DFT results

HfGe2SiO8 (Pmmn) by HSE06 → theoretical band gap 3.95 eV
MgSn2O3 (C2/m), (001)-plane biaxial strain: -2% by r2SCAN+D3(BJ) → theoretical band gap 1.76 eV
Sc4AgNi2Mg (R-3m) by r²SCAN → theoretical band gap 0.00 eV
CaGaAsO (P6_3mc), +0.75% [0001]/[1-100] shear strain by HSE06 → theoretical band gap 2.43 eV
C20H12I2N4O4 (Cc) by PBEsol0 → theoretical band gap 2.72 eV
CuPS3 (P42/mnm), at 3 GPa by LDA → theoretical band gap 1.17 eV; vs lab value: CuPS3 (P42/mnm) at ambient pressure: band gap 2.2 eV (298 K, UV-vis diffuse reflectance)
stannite Cu2HgSnSe4 (I-42m), (001)-plane biaxial strain: -1% by HSE06 → theoretical band gap 0.33 eV; vs lab value: unstrained Cu2HgSnSe4 (tetragonal, I-42m): band gap 0.17 eV
Fe3Co2Ni7 (C2), (001)-plane biaxial strain: -1% by PBEsol → theoretical band gap 0.00 eV
Nb2Ir2GaBi (I-42d) by HSE12s → theoretical band gap 1.12 eV
L12 UTl3 by r2SCAN+SOC → theoretical band gap 0.00 eV; vs lab value: band gap 0 eV (AuCu3 type, metallic, no gap)
Cu2CdHfSe4 (Aem2) by HSE06 → theoretical band gap 0.95 eV
In3Pt2Ga4 (C2/m), on the lattice of Mg3Pt2Ga4 by PBEsol → theoretical band gap 0.00 eV
CaRuCuSi2 (F222), ordered variant in F222 by PBEsol → theoretical band gap 0.00 eV
ScGa2AlN4 (Pm), +2.25% [100]/[010] shear strain by r2SCAN0 → theoretical band gap 4.98 eV
carbon ditelluride (P4_2/mnm) by HSE06+D3 → theoretical band gap 1.93 eV
TiS5 (Cmcm) by r²SCAN → theoretical band gap 0.00 eV
anticotunnite dimagnesium silicide, +1.6% uniaxial deformation along [001] by BEEF-vdW → theoretical band gap 0.00 eV; vs lab value: unstrained Mg2Si (antifluorite, Fm-3m): band gap 0.78 eV
Nb3TaTi4 (P4/mmm), on the lattice of Nb3TaMo4 by LDA (VWN) → theoretical band gap 0.00 eV
CoNi4Ru2Si4 (P3m1), at the lattice parameters of CoNi4Ru2Ge4 by HSE06 → theoretical band gap 0.00 eV
InAl3P2SbAs (Cm), (100)-plane biaxial strain: -1% by optPBE-vdW → theoretical band gap 0.96 eV
Co4FePtNi12 (P-1), +1% uniaxial strain along [100] by HSE06 → theoretical band gap 0.00 eV
ZrHfSi (I4/mmm) by HSE06 → theoretical band gap 0.00 eV
TaNbSi2P2 (Pm) by r²SCAN → theoretical band gap 0.00 eV
TaAsSe (Immm) by HSE06 → theoretical band gap 0.00 eV
MnPd2Al4 (R-3m), moments aligned ferromagnetically by HISS → theoretical band gap 0.00 eV
HfSnS4 (C2/m), +3% biaxial strain in the (100) plane by HSE06+D3 → theoretical band gap 0.91 eV
Ga2P2SnO8 (P-3) by BEEF-vdW → theoretical band gap 3.56 eV
SrHfPb2O6 (F-43m) by HSE06 → theoretical band gap 4.18 eV
Ga7AlTe3Se5 (P3m1), (0001)-plane biaxial strain: -1.5% by rev-vdW-DF2 → theoretical band gap 0.62 eV
BaRh3Ni2 (P6/mmm) by r²SCAN → theoretical band gap 0.00 eV
ordered SnS1.5Se0.5 (C2/m) by vdW-DF-C09 → theoretical band gap 0.68 eV
Ti2Ni2SiGe (P2_1/m) by SG4 → theoretical band gap 0.00 eV